Calculated properties

| formula | symmetry | case | theory | remark | result | experiment |
|---|---|---|---|---|---|---|
| V2ZnSi3 | No. 5 | - | r²SCAN | the magnetic order is undecided | largest atom-resolved magnetic moment 0.37 Bohr magnetons; magnetic polarization J 0.00 T; magnitude of the spin polarisation P at the Fermi energy 0.00 %; min(E_non-FM) − E_FM -1 meV per magnetic atom | - |
| In3B4 | No. 12 | - | r²SCAN | - | density 5.61 g cm⁻³; energy of cohesion 4.53 eV per atom; density of states at the Fermi energy 0.13 per eV per atom | - |
| MgAgSb (magnesium silver antimonide) | No. 216 | - | r²SCAN+rVV10 | - | ΔE_f -0.25 eV per atom | - |
| CoB | Cmcm | no spin | r²SCAN | - | atomic volume 7.6 Å3/atom | CoB (Pnma): volume = 7.86 Å³/atom (diffraction) |
| MgHf | No. 129 | ISPIN = 1 | r²SCAN | - | calculated energy band gap 0.00 eV | - |
| ScGa2 | P6/mmm | - | r²SCAN+rVV10 | - | ΔE_f -0.63 eV per atom | - |
| Fe3Rh3Pt2 | No. 166 | - | r²SCAN | - | atomic volume 13.8 Å3/atom | - |
| La3Sn | No. 223 | - | r²SCAN | the magnetic order is undecided | largest atom-resolved magnetic moment 0.21 Bohr magnetons; magnetic polarization J 0.10 T; magnitude of the spin polarisation P at the Fermi energy 0.00 % | - |
| ScNiAs | No. 216 | (100) slab, ISPIN = 1 | r²SCAN | - | E_surf 1.58 J m⁻² | - |
| In3NbS6 | No. 119 | - | r²SCAN+rVV10 | - | ΔE_f -0.90 eV per atom | - |
| SrMn3O4 | P3121 | - | r²SCAN+U | - | ΔE_f -2.20 eV per atom | - |
| KNaTc2O6 | No. 225 | (100) slab | r²SCAN | - | E_surf 0.91 J m⁻² | - |
| GaAlO3 | No. 148 | - | AFQMC on cohesion (with the RPA's size correction) | - | auxiliary-field QMC cohesive energy E_coh 5.70 eV per atom; relative correlation contribution to the cohesive energy 34 % | - |
| TiSn2 | No. 139 | - | r²SCAN | - | largest atom-resolved magnetic moment 0.53 Bohr magnetons; magnetic polarization J 0.00 T; magnitude of the spin polarisation P at the Fermi energy 0.00 %; min(E_non-FM) − E_FM -5.3 meV per magnetic atom | - |
| BaSrYTaO6 | No. 7 | - | r²SCAN | - | high-frequency dielectric constant ε_∞ (r2SCAN) 4.16 | - |
| Cu4OSe | No. 36 | - | r²SCAN+rVV10 | - | ΔE_f -0.22 eV per atom | - |